Calculated properties

Q: What does LDA (charged gate) give for H|Si3|Cl at +1% strain with 18×10¹² holes per cm²?
A: The Stark shift of the gap is -46 meV, the gate voltage is -1.77 V and the capacitance-equivalent thickness is 1.73 nm.

Task: estimate the r2SCAN result for chalcopyrite GaCuS2.
Answer: volume 18.6 Å³ per atom
In experiments on it, the volume is 18.72 Å³/atom (diffraction).

Q: What does r2SCAN give for ZnIr2Zr (space group Fm-3m)?
A: The volume is 15.6 Å³ per atom.

Task: estimate the r²SCAN result for ZnTe–10% CdTe solid solution with 10^18.2 cm⁻³ As doping, grown at 800 °C (anion share 0.4) (remark: in holes, at the solubility limit).
Answer: log10 of the doping limit per cm³ 20.03